DFT results

LaCuS2 [P21/c]
functional: r²SCAN
atomic volume: 20.7 Å3/atom
experiment: volume 20.70 Å³/atom (diffraction)

Ca2Ni3Ge2 [Pmma], (101) surface, no spin
functional: r²SCAN
electron work function: 3.06 eV

V3O7 [C2/c], (100) surface
functional: r2SCAN+U
remark: with the H2O split
adsorption energy of H2O at a cation site: -0.65 eV

Ti2Ni3Be [P63/mmc], (10-13) surface
functional: r²SCAN
surface formation energy: 2.33 J/m²

lead cyanamide [R-3m]
functional: r2SCAN+rVV10
atomic volume: 17.1 Å3/atom
experiment: PbCN2 (Pna21): volume 15.75 Å³/atom (diffraction)

Zr6O2N (0001) [P-31m], slab: large
functional: RPBE
RPBE ΔE_ads(*H): -0.826 eV

Rh2YGe2 (001) [I4/mmm]
functional: RPBE
RPBE ΔE_ads(*O): -1.244 eV

Al4Co2Mn (11-20) [R-3m]
functional: r²SCAN
surface formation energy: 1.95 J/m²

CdPdGd (10-10) [P-62m]
functional: r²SCAN
surface formation energy: 1.15 J/m²

Pt2MnTa [I4/mmm]
functional: r²SCAN
maximum local magnetic moment: 3.58 μB
Js: 0.00 T
absolute spin polarisation at the Fermi level: 0.00 %
energy advantage of parallel spin alignment over the best alternative arrangement: -35 meV per magnetic atom

AuRu4Sc5 [P4/mmm]
functional: r²SCAN
atomic volume: 16.8 Å3/atom

CdCu2GeSeS3 [Cm], neutral S vacancy (V_S), in the sulfur-rich limit
functional: r²SCAN
energy of formation: 2.06 eV

TlPd (11-20) [P6_3/mmc]
functional: r²SCAN
electron work function: 3.79 eV

Ti2Si3 (110) [Pmmn]
functional: r²SCAN
surface formation energy: 1.70 J/m²

WGd2O6 [P2_12_12_1]
functional: r2SCAN+U
remark: the magnetic order is undecided
maximum local magnetic moment: 6.87 μB
Js: 0.00 T
energy advantage of parallel spin alignment over the best alternative arrangement: -1 meV per magnetic atom

calcium orthostannate [Pbam], Ag at the Ca position (Ag_Ca)
functional: the study of a defect in DD-RSH-CAM (with r2SCAN's lattice and size correction)
donor level below the CBM (DD-RSH-CAM): 4.19 eV
DD-RSH-CAM acceptor transition level of the defect relative to the valence band maximum: 2.64 eV
depth of the deepest CTL from the closest band edge (DD-RSH-CAM functional): 2.64 eV

Li4Mn3O7 [P-1]
functional: r2SCAN+U
volumetric mass density: 4.08 g cm⁻³
decomposition energy (negative if stable): 28 meV atom⁻¹

AlCdAgS3 [Cm]
functional: r2SCAN+rVV10
magnetization M: 0.00 Bohr magnetons per atom

SnZnMgO4 [Imma]
functional: r2SCAN+U, scaled to measurement
Mn²⁺ luminescence energy from r2SCAN+U: 2.57 eV

Zn8Te7Se [F-43m]
functional: HSE06 with spin-orbit coupling where it matters, at 300 K
HSE06 hole DOS mass: 0.74 m_e

Zr2Pa (021) [Cmcm]
functional: r2SCAN+rVV10
electron work function: 3.71 eV

CrCu16Ca7S16 (001) [C2/m]
functional: r²SCAN
remark: may be polar
surface formation energy: 0.43 J/m²

Nb15C8As [Cm]
functional: r²SCAN
volumetric mass density: 7.61 g cm⁻³
decomposition energy (negative if stable): 170 meV atom⁻¹
cohesive energy of the solid: 7.14 eV per atom
DOS at EF: 0.31 per eV per atom

Sc4BSe3 [R-3m]
functional: r2SCAN+rVV10
atomic volume: 19.0 Å3/atom